triclinic FeVO4 (P-1): theory against experiment

Density. Calculations give 3.65 g/cm³ with HSE06, 3.68 g/cm³ with r2SCAN+U+rVV10 and 3.64 g/cm³ with r2SCAN+U. Measurements give 3.68 g/cm³, 3650 kg/m³, or 3.65 g/cm³ and 3.6 g/cm³.

Bulk modulus. Calculations give 92 GPa with r2SCAN+U+rVV10 and 97 GPa with r2SCAN+U. Experiment gives 80 GPa (give or take 4, by x-ray diffraction under pressure, on a single crystal).

Formation energy. Calculations give -2.071 eV/atom with r2SCAN+U, -2.046 eV/atom with r2SCAN+U+rVV10 and -2.142 eV/atom with HSE06. Measurements give -277.72 kcal/mol, or -2.0072 eV/atom (formation enthalpy, 298 K).